According to GW (G0W0@PBE), CsPbBrCl2 perovskite (P4/mmm, No. 123) has a calculated band gap of 2.90 eV. Experimentally, CsPbBrCl2 (alloy, Pnma) has a band gap of 2.88 eV.
At the PBEsol level, a (110)-oriented surface of Sc2YN3 (I4/mmm, No. 139) (9.3 Å thick) shows a density of electronic states g(E) within roughly 0.2 eV on either side of the Fermi level of 0.016 states/eV per atom.
At the mBJ level, Mg2Zn3Cd3O8 (Pm, No. 6) shows an average electron effective mass of 0.35 m_0.
At the PBEsol level, the (100) surface of NiIrSi2 (Pmn21) (3.4 Å film) shows an electron work function of 4.61 eV.
At the r2SCAN level, a neutral phosphorus vacancy (V_P) (4-fold site) in tungsten diphosphide (Cmc2_1, No. 36) (W-rich limit, 36-atom supercell) shows a formation energy of 2.75 eV.
At the PBE level, Al2AsSb (P3m1) shows a formation energy of -0.29 eV per atom.
According to optB88-vdW, a (001) film of MoPt2 (about 12 Å thick, with Ag for the outermost Pt) has a calculated band gap of 0.00 eV.
According to r2SCAN+D3(BJ), AsP3 (R-3m) has a volume per atom of 17.6 Å3/atom.
According to optB88-vdW, CoIr (P4/mmm, No. 123) has a longitudinal sound velocity vl (polycrystalline) of 5.421 km/s, a polycrystalline transverse sound velocity of 3.068 km/s and a Debye characteristic temperature from elastic data of 435.7 K.
At the PBE level, the (11-20) surface of BiCu (P63/mmc) (11.1 Å film) shows an electron work function of 4.24 eV.
According to PBEsol, a gallium-for-antimony substitution (Ga_Sb) in Mg4InSb (R-3m, No. 166) (1 out of 4) has a substitution energy of 0.42 eV.
At the r2SCAN level, a (111)-oriented surface of iridium (11.2 Å thick) shows a calculated band gap of 0.00 eV. In experiments on bulk Ir (Fm-3m), the band gap is 0 eV (a metal, no gap).
According to SevenNet-0 (machine-learned potential), a neutral antimony vacancy (V_Sb) (site 2 of 2) in In6P3AsSb2 (P3m1, No. 156) (36-site supercell, all Δμ = 0 relative to the elemental phases) has a formation energy of 1.17 eV.
According to r2SCAN, a (111)-oriented surface of B32 LiZn (10.7 Å thick) (remark: doubtful: it includes the strain energy of another functional's geometry) has a surface formation energy of 0.72 J m⁻².
According to revPBE, BaSrZrRuO6 (F-43m) has a formation energy of -2.49 eV per atom.
At the PET-OMat-S (machine-learned potential) level, AgSb (P4/mmm, No. 123) (remark: doubtful: the cell and its end members may not have kept one structure) shows a mixing energy relative to Ag and Sb in the Fm-3m structure of -1.992 meV per atom.
According to r2SCAN+D3(BJ), a chlorine-for-sulfur substitution (Cl_S) (site 2 of 6) in NbMoS3Se (P3m1, No. 156) (dopant: Cl, 16.7%) has a lattice parameter a of 3.282 Å, a length of lattice vector c of 24.89 Å, an average distance from the impurity site to the 3 nearest atoms of 2.566 Å and a relative change in volume per atom of 0.672 %.
At the PBE level, a 2D sheet of WSTe (P-3m1, No. 164) (1 layer thick) shows an average electron effective mass of 0.64 m_0.
According to PBEsol, a neutral magnesium vacancy (V_Mg) (site 2 of 2) in magnesium orthogermanate (P-3m1, No. 164) (calculated in a cell of 28 atoms) has a total magnetization of the cell of 2 μ_B and a maximum atom-resolved spin moment of 0.199 μ_B.
According to PBE+D3(BJ), a (110)-oriented surface of GaAlN2 (P4/mmm, No. 123) (12.4 Å thick) has a calculated band gap of 0.91 eV.
According to LDA, the (11-20) surface of TiNbC2 (R-3m) (9.3 Å film) has an electron work function of 4.22 eV.
At the r2SCAN level, a (110)-oriented surface of SnHfO4 (I4_1md, No. 109) (9.7 Å thick) shows a mean nearest-neighbor separation of 2.008 Å, a slab thickness d between the centres of the outermost atoms of 9.211 Å and a shortest nearest-neighbor distance of 1.961 Å.
According to PET-OMat-S (machine-learned potential), Ta4NbWCN5 (Pm, No. 6) has a Voigt–Reuss–Hill shear modulus of 171.2 GPa, a VRH Young's modulus of 433.2 GPa, a frequency of the highest optical mode at Γ in the computed cell of 718.5 cm⁻¹ and a mixing enthalpy with respect to Pm Ta4Nb2CN5 and Pm Ta4W2CN5 of -23.30 meV per atom.
At the r2SCAN level, a neutral oxygen vacancy (V_O) (next to 1 Ir and 2 Ti) in TiIrO4 (Cmmm, No. 65) (24-site supercell, all Δμ = 0 relative to the elemental phases) (remark: doubtful: it includes the strain energy of another functional's geometry) shows a formation energy of 3.91 eV.
At the PBE+D3(BJ) level, a 2D sheet of Y2C2IBr (Cm, No. 8) (1 layer thick) (remark: doubtful) shows an electron work function of 4.52 eV.
At the PBE+D3(BJ) level, WMoO4 (Cm, No. 8) shows a volume per atom of 11.5 Å3/atom.
According to PBE+D3, a neutral sodium vacancy (V_Na) in NaSr2O6Cl (Fm-3m, No. 225) (40-site supercell, all Δμ = 0 relative to the elemental phases) (remark: doubtful: it includes the strain energy of another functional's geometry) has a formation energy of 3.04 eV.
According to rev-vdW-DF2, an antimony-for-germanium substitution (Sb_Ge) (site 1 of 4) in Ge4SSe3 (Pm, No. 6) (dopant: Sb, 25%) (remark: doubtful) has a relative change in volume per atom of 2.319 %.
At the MACE-MPA-0 (machine-learned potential) level, Ti2Al3Si (Pm, No. 6) shows a volume per atom of 15.4 Å3/atom.
According to PBE, a copper-for-cadmium substitution (Cu_Cd) in CdHgSSe (R3m, No. 160) (dopant: Cu, 25%) has a lattice parameter a of 4.228 Å, a length of lattice vector c of 20.92 Å, an average distance from the impurity site to the 4 nearest atoms of 2.402 Å and a relative change in volume per atom of -5.032 %.
At the HSE06@PBE level, a sheet of BiSbSe2Te (P2/m) (2 layers) shows a calculated band gap of 0.90 eV. In experiments on bulk BiSbSe2Te (alloy, R-3m), the band gap is 0.26 eV (5 K, onset of infrared transmittance).
According to r2SCAN, a bromine-for-sulfur substitution (Br_S) in Ge4STe3 (Cm, No. 8) (1 out of 4) has a lattice parameter a of 12.07 Å, a b lattice parameter of 8.182 Å, a length of lattice vector c of 4.372 Å, an average distance from the impurity site to the 3 nearest atoms of 2.948 Å and a relative change in volume per atom of 0.939 %.